Crystal  Symmetry  Case  Theory  Result  measured
Ca3Co2O6  Fdd2, No. 43  NM calculation  r2SCAN+U  formation energy -2.21 eV per atom  -
ordered In0.5Al0.5P  Pmn2_1, No. 31  -  r2SCANh  calculated energy gap 2.35 eV  In0.5Al0.5P (alloy, F-43m): smallest direct gap = 2.61 eV (film, 6e+17 carriers per cm³, p-type cladding layer in laser structure, photoreflectance)
GdCd4O(BO3)3  Cm  -  GGA-PBE  average volume per atom 12.4 Å³/atom  volume = 12.04 Å³/atom (293 K, diffraction)
Ag3InTe4Tl2  Pmc2_1, No. 26  -  r2SCAN+rVV10  average volume per atom 29.6 Å³/atom  -
Mn2ReO6  P42/mnm  -  r2SCAN+rVV10  D_calc 7.02 g/cm3; energy relative to the most stable decomposition products 14 meV atom⁻¹; crystal binding energy relative to isolated atoms 5.51 eV per atom; density of states at the Fermi level 0.19 per eV per atom  -
F2O3Si2  I2_13, No. 199  -  HSE  calculated energy gap 8.19 eV  -
ClEuO4Sb2  P4/mmm, No. 123  -  r2SCAN+rVV10  calculated smallest direct band-gap energy Eg,dir 0.17 eV  -
TlF3  R-3c  -  HSE  calculated energy gap 3.52 eV  -
Fe9Rh3Ir4  Pm-3m  -  r²SCAN  largest local moment 3.36 μB; saturation magnetization 1.97 T; absolute value of the spin polarization at EF 72 %; energy of the lowest non-ferromagnetic order relative to the ferromagnetic state 21 meV per magnetic atom  -
Cr3CsO8  P-3m1, No. 164  -  HSE  average volume per atom 17.4 Å³/atom  Cr3CsO8 (Pnma): volume = 15.12 Å³/atom (diffraction)
Cl8Nb4O5  C2, No. 5  -  r2SCAN+rVV10  calculated energy gap 1.08 eV  -
NaO8V3  C2/c, No. 15  -  r2SCAN+U  magnetic moment 0.00 Bohr magnetons per atom  -
Y3Ni2Ge4  C2/m  -  r²SCAN  D_calc 6.64 g/cm3; energy relative to the most stable decomposition products 6 meV atom⁻¹; crystal binding energy relative to isolated atoms 4.96 eV per atom; density of states at the Fermi level 0.44 per eV per atom  -
CoCr5S8  P-1, No. 2  -  r²SCAN  average volume per atom 16.2 Å³/atom  -
Ba3Mo2O6  I4/mmm, No. 139  -  r2SCAN+U  formation energy -2.48 eV per atom  -
KP2S6Sb  P2_1, No. 4  -  r²SCAN  D_calc 2.68 g/cm3; energy relative to the most stable decomposition products -25 meV atom⁻¹; crystal binding energy relative to isolated atoms 3.37 eV per atom  -
Mo3N4V  P6_3mc, No. 186  -  GGA-PBE  D_calc 8.39 g/cm3; energy relative to the most stable decomposition products 42 meV atom⁻¹; crystal binding energy relative to isolated atoms 6.23 eV per atom; density of states at the Fermi level 0.54 per eV per atom  -
O9P2V3  P-3m1, No. 164  -  the learned potential PET-OMATPES, at its own relaxed structure and not DFT's  MLIP equilibrium volume V0 13.17 Å³/atom; ΔEf (MLIP-only relaxation) -2.408 eV per atom; energy above the convex hull after relaxation with a machine-learned potential alone 122 meV atom⁻¹  -
stannite-type Cu2MnSe4Sn  -  -  HSE  calculated energy gap 0.98 eV  Cu2MnSe4Sn (kesterite, I-4): band gap = 0.88 eV (direct)
CsMnS4V  I-4, No. 82  -  r²SCAN  D_calc 3.04 g/cm3; crystal binding energy relative to isolated atoms 4.08 eV per atom  -
O6Sr2TiV  P4/mmm, No. 123  -  r²SCAN  average volume per atom 11.6 Å³/atom  -
Cr3F12NaRb4  I4_1md, No. 109  -  r2SCAN+U  D_calc 4.14 g/cm3; energy relative to the most stable decomposition products 22 meV atom⁻¹  -
Cs2F4Mn  I4/mmm, No. 139  -  r2SCAN+U  average volume per atom 19.8 Å³/atom  -
Au2Mg  I4/mmm, No. 139  -  r²SCAN  energy liberated on incorporation of N2 1.57 eV per molecule; gravimetric N2 uptake in the first step 0.7 %  -
C6H2O2NBr3  C2/c  -  r2SCAN+D4  calculated smallest direct band-gap energy Eg,dir 2.59 eV  -
Rb  Im-3m, No. 229  -  r²SCAN  magnetic moment 0.00 Bohr magnetons per atom  -
FeSb2Zr6  P-62m, No. 189  -  r²SCAN  average volume per atom 21.5 Å³/atom  -
RbRuO3  Pm-3m  -  r2SCAN+rVV10  largest local moment 1.20 μB; saturation magnetization 0.00 T; energy of the lowest non-ferromagnetic order relative to the ferromagnetic state -188 meV per magnetic atom  -
Cs3F5LiNa  Cm, No. 8  -  r2SCAN0  calculated smallest direct band-gap energy Eg,dir 9.04 eV; D_calc 4.24 g/cm3; energy relative to the most stable decomposition products 46 meV atom⁻¹  -
LiO3Ta  Pnma, No. 62  -  HSE  calculated smallest direct band-gap energy Eg,dir 4.27 eV  LiO3Ta (R3c): smallest direct gap = 4.9 eV (298 K)
Li2Ni3O6  C2/m  -  r2SCANh  calculated energy gap 0.48 eV  -
AlCuS2  Pmc2_1, No. 26  -  r²SCAN  calculated energy gap 2.13 eV  AlCuS2 (I-42d): band gap = 3.45 eV